- TiO2, (100)-oriented slab, thickness ≈ 12 Å, Se substituted for the outermost O: HSEsol calculated smallest valence-to-conduction band gap at the same k-point 2.522 eV
- rhombohedral Sn2CGe in R3m, (11-20) slab, 7.8 Å thick: PBEsol mean nearest-neighbor separation 2.276 Å, distance between the top and bottom atomic planes of the slab 7.341 Å, minimum interatomic distance 2.116 Å
- orthorhombic InGa2P2As in Imm2: PW91 volume per atom 24 Å3/atom
- rhombohedral ordered In0.6Al0.4As in R3m, (11-20) slab, 4.2 Å thick: PBEsol CBM depth below vacuum 3.7 eV
- layered hexagonal AlN in P63/mmc, (10-10) slab, 14.3 Å thick: r2SCAN calculated smallest valence-to-conduction band gap at the same k-point 2.347 eV; vs expt.: AlN (F-43m): smallest direct gap = 5.93 eV (film, spectroscopic ellipsometry)
- trigonal GeSiCSn in P3m1, (11-20) slab, 7.4 Å thick: RPBE CBM depth below vacuum 4.1 eV
- cubic ordered Cs0.25K0.75Cl in Im-3m: r2SCAN average electron effective mass 0.42 m₀
- MnAl12 in Im-3: PBEsol volume per atom 16 Å3/atom